First-principles data

- rhombohedral InYN2 (R-3m): DFT (PBE) incompressibility 156 GPa
- tetragonal Nb2VGeSi5 (I4mm), external pressure of 9 GPa: DFT (PBE) change in cell volume -4.866 %
- β-HfNCl, +1.5% (0001) biaxial strain, out-of-plane dimension fixed: PBE+D3(BJ) ⟨d_NN⟩ 2.337 Å, minimum first-shell distance around Cl 2.747 Å, longest Cl–X distance (X = first-shell neighbor) 3.042 Å
- monoclinic Al3InAsP3 (Cm): DFT (r2SCAN) mass per unit volume 3.390 g/cm^3, ⟨d_NN⟩ 2.394 Å, lattice parameter a 13.20 Å, lattice parameter b 3.976 Å, cell length c 6.889 Å, conventional unit-cell parameter β 100.0 degrees
- zinc-blende AlP: DFT (r2SCAN) directionally averaged hole effective mass (harmonic mean) 0.364 m_0
- rhombohedral CaBaF4 (R-3m): DFT (LDA) (remark: doubtful: it includes the strain energy of another functional's geometry) enthalpy of formation -4.06 eV atom⁻¹
- Ca3Zn4P4 (Immm): DFT (PBEsol) enthalpy of formation -0.63 eV atom⁻¹
- cubic SiSe2 (Pa-3), lattice fixed to that of SiS2: DFT (r2SCAN) average DOS within approximately ±0.4 eV of the Fermi level 0.198 states/eV per atom
- rhombohedral SnCdS3 (R32), +4.5% [0001]/[11-20] shear strain: SevenNet-0 (machine-learned potential) E(ε) − E(0) 1.888 meV per atom, shear stress component 0.603 GPa
- Hf3Zr2N5 (R-3m), -2.25% biaxial strain in the (0001) plane: DFT (PBEsol) strain component in the direction normal to (0001) 2.004 %
- tetragonal SnCdS2 (P4mm): rev-vdW-DF2 (remark: doubtful) average DOS within approximately ±0.2 eV of the Fermi level 0.126 states/eV per atom
- trigonal W2TeO9 (P-3m1): HSE06@PBE calculated band-gap energy 3.51 eV
- TiBr3, 2D slab, in-plane strain: -1.5%, biaxial: DFT (LDA) WF 4.98 eV
- NiPt3Pd2Au2 (Fmm2), +2.25% biaxial strain in the (010) plane: DFT (PBE) lattice parameter a 5.660 Å, lattice parameter b 9.194 Å, cell length c 9.855 Å, mass per unit volume 16.20 g/cm^3, ⟨d_NN⟩ 2.768 Å, minimum first-shell distance around Ni 2.726 Å
- CaSrNF (R3m), +1% biaxial strain in the (0001) plane: DFT (r2SCAN) calculated minimum direct energy gap 2.194 eV
- AlTaO4 (P2/c), at 3 GPa: DFT (PBE) (remark: doubtful: it includes the strain energy of another functional's geometry) ΔH relative to P-4m2 -191.9 meV per atom
- fcc Pb: DFT (PBE) V/N 32.0 A^3/atom [measured: volume = 30.33 Å³/atom (diffraction)]
- monoclinic NiPt3Ge2Si2 (Pm), +1.2% [001] uniaxial strain: DFT (PBEsol) longest Si–X distance (X = first-shell neighbor) 2.831 Å, average transverse strain -0.398 %
- rhombohedral Hg2PI (R3m), +2.4% [11-20] uniaxial strain: PBE+D3(BJ) average transverse strain -0.832 %
- SnGeSeTe (P4/mmm): PET-MAD-S 1.6 (machine-learned potential) (remark: without LO-TO splitting) top zone-centre optical mode 107 cm⁻¹
- monoclinic ZrCl4 (P2/c), +3.6% [001]/[010] shear strain: PBE+D3(BJ) (remark: doubtful) directionally averaged hole effective mass (harmonic mean) 1.872 m_0
- trigonal AlGa2In3N6 (P3m1): PET-OMat-S+D3(BJ) (machine-learned potential) C44 57.52 GPa, Poisson's ratio from the Hill-averaged bulk and shear moduli 0.293, empirically estimated Vickers hardness 10.77 GPa, v_L (polycrystal) 6.295 km/s, isotropic aggregate V_S 3.406 km/s, θ_D^el 476.5 K
- Si7Ge3Sn4 (R3m), +3% biaxial strain in the (10-10) plane: DFT (PBEsol) calculated band-gap energy 0.00 eV
- orthorhombic W5Nb (Cmmm), external pressure of 3 GPa: rVV10 calculated band-gap energy 0.00 eV